Compound, System, experiment, Functional, Volume [Å³ per atom]
pyrochlore-type lanthanum zirconium oxide, -3% [110] uniaxial strain, unstrained La2Zr2O7 (Fd-3m): volume = 14.35 Å³/atom (diffraction), PET-MAD-S 1.6 (machine-learned potential), 14.1